GGA-PBEsol run on ZrCuAl (#74) (remark: doubtful: two programs disagree under PBEsol) finished: net moment = 0.2 μB per atom
r²SCAN run on Mn4SSe2Te (Pmm2), at 2 GPa finished: net moment = 2.5 μB per atom
r²SCAN run on Pt3PdNi4 (#25) finished: net moment = 0.6 μB per atom
GGA-PBEsol run on Mn3Ir4 (#139) (remark: doubtful) finished: net moment = 0.1 μB per atom
N12-SX run on Na3NiO2 (#136) finished: net moment = 0.2 μB per atom
SOGGA run on Fe6CoNi3 (#99) finished: net moment = 1.8 μB per atom
r2SCAN+SOC run on CaMnF6 (#149) finished: net moment = 0.4 μB per atom
rVV10+U run on YUO4 (P4/mmm), +2.4% biaxial strain in the (001) plane finished: net moment = 0.2 μB per atom
LDA run on trimanganese silicide (Mn3Si) (#221) finished: net moment = 1.1 μB per atom
PBEsol+SOC run on Zr4VC4 (I4/m) finished: net moment = 0.1 μB per atom
r²SCAN run on MgRh4CoGa2 (#123) (remark: doubtful: the run may have ended in a false, metastable or unconverged electronic or spin state) finished: net moment = 0.4 μB per atom
OFR2 run on Hf4CrC2N3 (#107) (remark: not the ground state; doubtful: the cell isn't fully relaxed) finished: net moment = 0.0 μB per atom
GGA-PBEsol run on MgMn3SSe3 (#156), lattice parameters set to MgZn3SSe3 values finished: net moment = 1.8 μB per atom
GGA-PBEsol run on VMnFeIn (#216), lattice parameters set to VMnFeAl values finished: net moment = 0.2 μB per atom
GGA-PBEsol run on MnPtNiGa (#216) finished: net moment = 1.0 μB per atom
r²SCAN run on SrNiF4 (#63), lattice parameters set to SrHgF4 values finished: net moment = 0.3 μB per atom
LDA run on CrPt5P (P4/mmm), spins parallel finished: net moment = 0.5 μB per atom
r²SCAN run on BaLaFeSnO6 (#7) (remark: not the ground state) finished: net moment = 0.5 μB per atom
TASK run on HfVBr6 (#162), parallel spin configuration finished: net moment = 0.4 μB per atom
GGA-PBEsol run on Gd4PdO7 (#12) finished: net moment = 2.3 μB per atom
r²SCAN run on MnCoGe (#107) (remark: doubtful: it relaxed to a cell whose proportions differ from the given one's by over 8%) finished: net moment = 1.8 μB per atom [experiment: MnCoGe (Pnma): saturation moment per atom = 1.387 μB (polycrystal, 5 K, SQUID magnetometry)]
HSEsol run on RuPtCuAl (#216) (remark: doubtful) finished: net moment = 0.5 μB per atom
GGA-PBEsol run on CrRh2Te4 (#12), (100) in-plane biaxial strain of -2% finished: net moment = 0.4 μB per atom
HSE06 run on Ag2FeSiS4 (#7), AFM ↑↓↑↓ finished: net moment = 0.0 μB per atom
r2SCAN+rVV10 run on W2MoVTe8 (#156), (0001) in-plane biaxial strain of -1.5% finished: net moment = 0.1 μB per atom
GGA-PBEsol run on USn (#166) finished: net moment = 1.1 μB per atom
HSE06 run on LaYPt4Ni6 (#71), spins antiparallel between neighbouring (010) planes (remark: doubtful) finished: net moment = 0.0 μB per atom
HSE06 run on Mn3WO6 (#148), -1.5% axial strain in the [11-20] direction (remark: not the ground state) finished: net moment = 1.5 μB per atom
r²SCAN run on ScTiCo2 (P4/mmm) finished: net moment = 0.3 μB per atom
GGA-PBEsol run on Fe2Ru9Cu (#123), (001) in-plane biaxial strain of +1.5% finished: net moment = 0.1 μB per atom
PBEsol+SOC run on Cs2LiVI6 (P-3m1) finished: net moment = 0.2 μB per atom
GGA-PBEsol run on CrMn3P4 (#6) finished: net moment = 0.4 μB per atom